DFT results

When CCrHf₄N₄ in R3m, no. 160 is calculated with SevenNet-l3i5 (machine-learned potential), the bulk modulus is 233 GPa.
When Nb4Ga3Al in Pmmm is calculated with MACE-MPA-0 (machine-learned potential), the bulk modulus is 173 GPa.
We ran PET-OMat-S (machine-learned potential) on TaTe4 in P4/mcc and found that its bulk modulus is 31 GPa.
When BiGeMgN in P3m1, no. 156 is calculated with MACE-MPA-0 (machine-learned potential), the bulk modulus is 34 GPa.
When Cs₄InP₄V in I222, no. 23 is calculated with PBE, the bulk modulus is 17 GPa.
Experimentally, ZnO (wurtzite, P63mc) has a bulk modulus of 142.4 GPa. We ran PBEsol+D3 on ZnO (zinc(II) oxide) in P4₂/mnm, no. 136 and found that its bulk modulus is 141 GPa.
When GeHf5N8 in Pm is calculated with PET-MAD-S 1.6 (machine-learned potential), the bulk modulus is 116 GPa.
We ran SevenNet-l3i5 (machine-learned potential) on ordered Hg₀.₈Zn₀.₂Se₀.₂Te₀.₈ in I4̄, no. 82 and found that its bulk modulus is 37 GPa.
When Bi₂O₆PbTi in R3, no. 146 is calculated with PBEsol, the bulk modulus is 86 GPa.
When Ge₂HfO₈Si in Pmmm, no. 47 is calculated with SevenNet-l3i5 (machine-learned potential), the bulk modulus is 221 GPa.
We ran MACE-MPA-0 (machine-learned potential) on Pb2ScNbO6 in Amm2 and found that its bulk modulus is 93 GPa.
In the lab, Zr (P63/mmc) shows a bulk modulus of 94.9 GPa (298 K). We ran PBEsol on alpha-zirconium in P6₃/mmc, no. 194 and found that its bulk modulus is 99 GPa.
We ran r2SCAN on ordered Hg₀.₂₅Zn₀.₇₅S₀.₅Se₀.₅ in P3m1, no. 156 and found that its bulk modulus is 65 GPa.
When Lu₃PbS₄ in Pm3̄m, no. 221 is calculated with PBE, the bulk modulus is 82 GPa.
When Co₂NiPtSi₄ in Pm, no. 6 is calculated with MACE-MPA-0 (machine-learned potential), the bulk modulus is 182 GPa.
When Cd₂Co₃N₂Ni₃ in P4̄m2, no. 115 is calculated with PET-OMat-S (machine-learned potential), the bulk modulus is 182 GPa.
When ordered Ge₀.₅SiSn₀.₅C in Imm2, no. 44 is calculated with PET-OMat-S (machine-learned potential), the bulk modulus is 93 GPa.
When ordered In₀.₅Sc₀.₂₅Al₀.₂₅N in Cm, no. 8 is calculated with PET-MAD-S 1.6 (machine-learned potential), the bulk modulus is 153 GPa.
We ran MACE-MPA-0 (machine-learned potential) on AlCoCuRh in F4̄3m, no. 216 and found that its bulk modulus is 176 GPa.
When As₂GaIn₂Sb in P3m1, no. 156 is calculated with PET-MAD-S 1.6 (machine-learned potential), the bulk modulus is 52 GPa.
When Mn₃Pt in Pm3̄m, no. 221 is calculated with MACE-MPA-0 (machine-learned potential) (remark: not the ground state), the bulk modulus is 133 GPa.
We ran PET-MAD-S 1.6+D3(BJ) (machine-learned potential) on ordered WS₁.₅Te₀.₅ in P6̄m2, no. 187 (P3m1 ordering, 15% unlike pairs) and found that its bulk modulus is 67 GPa.
When Ba₂O₆PbSn in Fm3̄m, no. 225 is calculated with PBE, the bulk modulus is 114 GPa.
Experiment gives MgTiO3 (R-3) a bulk modulus of 161 GPa (single crystal, high-pressure single-crystal X-ray diffraction). We ran SevenNet-0+D3(BJ) (machine-learned potential) on lithium niobate-type magnesium metatitanate and found that its bulk modulus is 163 GPa.